{"compound": "GaSb₂BP₄", "space_group": "Pm", "method": "hybrid DFT (HSE06)", "enthalpy of formation [eV per atom]": -0.06}
{"compound": "LuInTa₂O₈", "space_group": "Cm", "method": "SCAN+rVV10", "remark": "doubtful: it includes the strain energy of another functional's geometry", "enthalpy of formation [eV per atom]": -3.05}
{"compound": "tungsten triselenide", "space_group": "Pbcm", "method": "DFT-PBEsol", "bulk modulus [GPa]": 8}
{"compound": "yttrium orthoniobate", "space_group": "C2/m", "lab value": "YNbO4 (C2/c): optical gap = 4.3 eV (luminescence excitation spectrum)", "method": "hybrid DFT (HSE06)", "theoretical band-gap energy [eV]": 4.96}
{"compound": "MgCd₄S₃Te₂", "space_group": "I4̄m2", "method": "PET-OMat-S (machine-learned potential)", "remark": "without LO-TO splitting", "highest-frequency Γ mode without LO–TO splitting [1/cm]": 294}
{"compound": "YCu₂Sn", "space_group": "Fm3̄m", "method": "AM05", "V/N [Å^3/atom]": 17.4}
{"compound": "hcp elemental rhodium", "lab value": "Rh (Fm-3m): plasma energy = 5.19 eV (from infrared Drude fit, optical), product of resistivity and mean free path = 4.5 10⁻¹⁶ Ω m² (film, by Fuchs' model, Fuchs-Sondheimer fit of resistivity against thickness)", "method": "r2SCAN+rVV10", "average DOS within approximately ±0.2 eV of the Fermi level [states/eV per atom]": 1.608, "polarization-averaged intraband plasma energy [eV]": 8.542, "ħω_p,ab [eV]": 8.010, "Drude plasma energy ħω_p along the c axis [eV]": 9.517, "orientation-averaged ρλ product [10⁻¹⁶ Ω m²]": 3.671, "ab-plane ρ × λ [10⁻¹⁶ Ω m²]": 4.508}
{"compound": "AcSBr", "space_group": "P4/nmm", "method": "DFT-PBEsol", "remark": "without LO-TO splitting", "highest-frequency Γ mode without LO–TO splitting [1/cm]": 253}